Simulation summary

SiC (Cm) by GGA-PBE -> density of states within about 0.2 eV of the Fermi energy 0.166 states/eV per atom
trigonal ordered Na0.5Li0.5S (P3m1) by WC -> harmonic mean of the directional hole effective masses 1.268 m₀
wurtzite ZnS (P63mc) by PBE+SOC -> calculated minimum direct band gap 2.256 eV; vs measured: band gap = 3.91 eV (2H, 2 K, gap at Gamma)
elpasolite K2NaFeF6, lattice fixed to that of Rb2NaFeF6 by GGA-PBE -> total magnetic moment per atom 0.50 Bohr magnetons per atom
A15 Ta3Au (Pm-3n), (001) biaxial strain, ε = +0.75% by LDA -> average volume per atom 17.1 Å^3/atom; vs measured: unstrained Ta3Au (Pm-3n): volume = 17.78 Å³/atom (diffraction)
orthorhombic YV2CoH6 (Amm2) by LDA -> formation energy per atom -0.31 eV per atom
trigonal ordered WS1.5Te0.5 (P3m1) by PBE+D3(BJ) -> average volume per atom 18.9 Å^3/atom
orthorhombic PbO (Cmce) by r²SCAN (remark: doubtful: it includes the strain energy of another functional's geometry) -> formation energy per atom -1.29 eV per atom; vs measured: PbO (β (yellow)): formation enthalpy = -51.94 kcal/mol, or -1.126 eV/atom (298 K)
ordered TiSe1.5S1.5, 2D form, lattice fixed to that of Hf2Se3S3 by GGA-PBE -> average nearest-neighbour interatomic distance 2.383 Å, thickness d from the bottommost to the topmost atom 5.776 Å, average nearest-neighbor distance at the 8-coordinate Ti site 2.654 Å
monoclinic Ta2Nb5P7 (C2/m) by GGA-PBE -> density of states within about 0.4 eV of the Fermi energy 0.598 states/eV per atom
tetragonal HfTiNbN3 (I4mm) by r2SCAN+SOC -> density of states within about 0.2 eV of the Fermi energy 0.360 states/eV per atom
hexagonal NbMoSe4 (P-6m2), (0001) biaxial strain, ε = +1.5% by GGA-PBEsol -> density of states within about 0.2 eV of the Fermi energy 0.481 states/eV per atom
trigonal Al2NP (P3m1), (11-20) biaxial strain, ε = -1% by r²SCAN -> calculated band gap Eg 0.00 eV
Ag2In (P63/mmc) by GGA-PBEsol -> formation energy per atom -0.03 eV per atom
rhombohedral LiNO3 (R-3c), uniaxial strain ∥ [11-20]: +0.5% by PBEsol+D3(BJ) -> average volume per atom 9.2 Å^3/atom
GaP (R-3m), +1% biaxial strain in the (11-20) plane by GGA-PBEsol -> harmonic mean of the directional hole effective masses 0.210 m₀, energy difference ΔE with respect to the unstrained lattice 2.260 meV/atom, mean biaxial stress (tension positive) 1.770 GPa; vs measured: unstrained GaP (phase not stated): hole mass = 0.6 m_e (4 K)